{"formula": "AlInLaGe2", "sg": "P3m1", "xc": "HSE06", "remark": "without LO-TO splitting", "highest optical phonon frequency at Γ [cm-1]": 232}
{"formula": "Au2Zr", "sg": "I4/mmm", "case": "in the NbAu2 lattice", "xc": "PBEsol", "remark": "without LO-TO splitting", "highest optical phonon frequency at Γ [cm-1]": 210}
{"formula": "ZnCdCu2O4", "sg": "I-42m", "xc": "r2SCAN", "remark": "without LO-TO splitting", "highest optical phonon frequency at Γ [cm-1]": 561}
{"formula": "AgScO2", "sg": "P6_3/mmc", "case": "at 12 gigapascals", "xc": "r2SCAN", "remark": "without LO-TO splitting", "highest optical phonon frequency at Γ [cm-1]": 738}
{"formula": "ZrS2", "sg": "R-3m", "xc": "rVV10", "remark": "without LO-TO splitting", "highest optical phonon frequency at Γ [cm-1]": 332, "experiment": "ZrS2 (P-3m1): highest zone-centre phonon = 335 cm⁻¹ (Raman at room temperature)"}
{"formula": "AlNaS2", "sg": "I-4m2", "xc": "MACE-MPA-0 (machine-learned potential)", "remark": "without LO-TO splitting", "highest optical phonon frequency at Γ [cm-1]": 455}
{"formula": "AlScYN3", "sg": "P3m1", "case": "+0.8% [1-100] uniaxial strain", "xc": "r2SCAN", "remark": "without LO-TO splitting", "highest optical phonon frequency at Γ [cm-1]": 679}
{"formula": "CdZnGe2Bi4", "sg": "I-4", "case": "ε_biax = -4.5% in the (001) plane, all other strains zero", "xc": "MACE-MPA-0 (machine-learned potential)", "remark": "without LO-TO splitting", "highest optical phonon frequency at Γ [cm-1]": 197}
{"formula": "Zn3AuPd2", "sg": "P4/mmm", "xc": "PET-OMAD-S (machine-learned potential)", "remark": "without LO-TO splitting", "highest optical phonon frequency at Γ [cm-1]": 204}
{"formula": "Y2Se2Te", "sg": "Immm", "xc": "LDA", "remark": "without LO-TO splitting", "highest optical phonon frequency at Γ [cm-1]": 207}
{"formula": "CdAg2GeSe2Te2", "sg": "C2", "case": "[010] axis strained by +1%, remaining dimensions unchanged", "xc": "PET-MAD-S 1.6 (machine-learned potential)", "remark": "without LO-TO splitting", "highest optical phonon frequency at Γ [cm-1]": 242}
{"formula": "InAg2BS4", "sg": "I-4", "case": "+1% (001) biaxial strain", "xc": "PBEsol", "remark": "without LO-TO splitting", "highest optical phonon frequency at Γ [cm-1]": 604}
{"formula": "CsB3S5", "sg": "P1", "xc": "MACE-MPA-0 (machine-learned potential)", "remark": "without LO-TO splitting", "highest optical phonon frequency at Γ [cm-1]": 861}
{"formula": "PtLiAgSb", "sg": "F-43m", "case": "on the lattice of PtPdAgSb", "xc": "SevenNet-0 (machine-learned potential)", "remark": "without LO-TO splitting", "highest optical phonon frequency at Γ [cm-1]": 268}
{"formula": "NaAgCdSiO4", "sg": "I-4", "xc": "HSE06", "remark": "without LO-TO splitting", "highest optical phonon frequency at Γ [cm-1]": 870}
{"formula": "Al2BPAs2", "sg": "P3m1", "case": "at 12 gigapascals", "xc": "r2SCAN", "remark": "without LO-TO splitting", "highest optical phonon frequency at Γ [cm-1]": 704}
{"formula": "Ga2PdS4", "sg": "C2/m", "case": "in the FeGa2S4 lattice", "xc": "rVV10", "remark": "without LO-TO splitting", "highest optical phonon frequency at Γ [cm-1]": 404}
{"formula": "PtTiS2Se2", "sg": "P3m1", "case": "-3% [1-100] uniaxial strain", "xc": "r²SCAN+D3(BJ)", "remark": "without LO-TO splitting", "highest optical phonon frequency at Γ [cm-1]": 358}
{"formula": "KNa3S2", "sg": "P-4m2", "xc": "PET-OMat-S (machine-learned potential)", "remark": "without LO-TO splitting", "highest optical phonon frequency at Γ [cm-1]": 213}
{"formula": "NbAs", "sg": "I4_1md", "case": "+5.4% [100]/[001] shear strain", "xc": "r2SCAN", "remark": "without LO-TO splitting", "highest optical phonon frequency at Γ [cm-1]": 276, "experiment": "unstrained NbAs (non-centrosymmetric body-centred tetragonal (NbAs type), I41md): highest zone-centre phonon = 268.2 cm⁻¹ (single crystal, 300 K, polarized micro-Raman)"}
{"formula": "SnPbSSe", "sg": "R3m", "xc": "vdW-DF2", "remark": "doubtful: the cells may differ in a second way, such as a distortion that only some of them made, so their differences needn't come from the stated change; without LO-TO splitting", "highest optical phonon frequency at Γ [cm-1]": 211}
{"formula": "AuMgRbS2", "sg": "Cmme", "xc": "r2SCAN", "remark": "without LO-TO splitting", "highest optical phonon frequency at Γ [cm-1]": 376}
{"formula": "ZnCuAgSiSe4", "sg": "I-4", "case": "-0.5% (100) biaxial strain", "xc": "HSE12", "remark": "without LO-TO splitting", "highest optical phonon frequency at Γ [cm-1]": 423}
{"formula": "Al5Ti4Ta", "sg": "P4/mmm", "xc": "SevenNet-0 (machine-learned potential)", "remark": "without LO-TO splitting", "highest optical phonon frequency at Γ [cm-1]": 299}